cubic RbO4Cl [No. 216], biaxially strained by +2.4% in the (001) plane, cell otherwise fixed; PBE; calculated smallest valence-to-conduction band gap at the same k-point 5.094 eV
tetragonal hafnium dioxide, -0.8% [100] uniaxial strain; GW (G₀W₀@PBE); calculated smallest valence-to-conduction band gap at the same k-point 6.214 eV; vs experimental value: unstrained HfO2 (monoclinic, P21/c): smallest direct gap = 5.61 eV (powder, 300 K, diffuse reflectance)
NaAgTe [P4/nmm]; PBE; calculated smallest valence-to-conduction band gap at the same k-point 0.412 eV
LaTe2I2, two-dimensional crystal; HSE06@PBE; calculated smallest valence-to-conduction band gap at the same k-point 1.871 eV
rhombohedral W4SeS7 [No. 160]; GFN1-xTB (tight binding); calculated smallest valence-to-conduction band gap at the same k-point 2.078 eV
Sn3GeS4 [Cm]; PBE0; calculated smallest valence-to-conduction band gap at the same k-point 1.767 eV; vs experimental value: Ge0.25Sn0.75S (Pnma): smallest direct gap = 1.31 eV (nanostructure, diffuse reflectance)
monoclinic GaAl2AsSb2 [No. 6], strained +0.75% in shear between [010] and [100]; PBE; calculated smallest valence-to-conduction band gap at the same k-point 0.390 eV
monoclinic InAl5N6 [No. 8]; PBEsol; calculated smallest valence-to-conduction band gap at the same k-point 2.656 eV